First-principles data

crystal	symmetry	case	functional	remark	result	observed
CaO<sub>4</sub>Ru	I4<sub>1</sub>/a	biaxially strained by +1% in the (001) plane	optB88-vdW	-	largest spin moment on one atom 0.961 μB	-
PdTi<sub>2</sub>W	Immm	-	r2SCAN meta-GGA	-	density of states within about 0.4 eV of the Fermi level 0.518 states/eV per atom; highest zone-centre vibration of the computed cell 300.2 cm⁻¹	-
Ag<sub>2</sub>CaSiTe<sub>4</sub>	I-42m	-	r2SCAN meta-GGA	-	formation energy -0.5 eV/atom	-
Co<sub>2</sub>MoRu<sub>3</sub>	P-6m2	-	rMS-RPBEl	-	net magnetic moment 0.5 μB/atom	-
Ba<sub>3</sub>CdPd<sub>3</sub>Si<sub>2</sub>Zn<sub>3</sub>	Cm	-	MACE-MPA-0 (machine-learned potential)	-	shear modulus (Hill average) 15.93 GPa; Young's modulus (Hill average) 42.24 GPa; Poisson's ratio (Hill average) 0.326; longitudinal speed of sound in a polycrystal 3.207 km/s; transverse speed of sound in a polycrystal 1.629 km/s; elastic Debye temperature 185.2 K	-
PtTe<sub>5</sub>	Cmmm	1.5 GPa	optPBE-vdW	without LO-TO splitting	highest zone-center phonon frequency 152 cm-1	-
Cd2Mg2SeTe3	R3m	-	GW (G₀W₀@r2SCAN)	-	computed band gap 2.2 eV	-
Mg4BiAsN6	Cm	on the lattice of Mg4BiSbN6	DFT (PBEsol)	doubtful	mean electronic relative permittivity 6.399; long-wavelength refractive index (mean over directions) 2.530	-
AlLuMgO<sub>4</sub>	Imma	-	r2SCAN+D3(BJ)	without LO-TO splitting	highest zone-center phonon frequency 682 cm-1	-
MnO	P63mc	-	r2SCAN meta-GGA	not the ground state; without LO-TO splitting	highest zone-center phonon frequency 471 cm-1	MnO (rock salt, paramagnetic, Fm-3m): highest zone-centre phonon 262.1 cm⁻¹ (300 K, inelastic neutron scattering)
Hg<sub>2</sub>SnTe<sub>4</sub>Zn	R3m	-	DFT (PBEsol)	-	computed band gap 0.2 eV	-
GePb<sub>2</sub>Se<sub>8</sub>Si	C2/m	-	r2SCAN meta-GGA	-	density of states within about 0.4 eV of the Fermi level 0.278 states/eV per atom	-
F<sub>6</sub>InLa	Fm-3m	-	DFT (PBEsol)	-	formation energy -3.3 eV/atom	-
NbNi<sub>3</sub>	P6<sub>3</sub>/mmc	-	DFT (PBEsol)	without LO-TO splitting	highest zone-center phonon frequency 271 cm-1	-
AuCuGa	P3m1	-	DFT (PBEsol)	-	density of states within about 0.2 eV of the Fermi level 0.296 states/eV per atom; mean Fermi velocity 8.964 10⁵ m/s; elastic constant C11 174.0 GPa; elastic constant C12 98.48 GPa; elastic constant C13 91.38 GPa; elastic constant C33 190.0 GPa	-
Ni<sub>4</sub>W	I4/m	uniaxial strain ε = -2.4% along [110]	r2SCAN meta-GGA	without LO-TO splitting	highest zone-center phonon frequency 280 cm-1	-